PbO2 (Fm-3m) by r2SCAN+rVV10 -> cell volume per atom 12 Å3/atom; vs expt.: PbO2 (P42/mnm): volume 13.88 Å³/atom (diffraction)
PdLi$_{2}$O$_{2}$ (Immm, #71) by DFT-r2SCAN -> formation enthalpy -1.5 eV per atom
orthorhombic Bi2Se3 (Pnma) by DFT-r2SCAN -> cell volume per atom 30 Å3/atom; vs expt.: volume 28.11 Å³/atom (diffraction)
Nb$_{2}$Cs$_{2}$B$_{2}$O$_{9}$ (Cm, #8) by DFT-r2SCAN -> formation enthalpy -2.7 eV per atom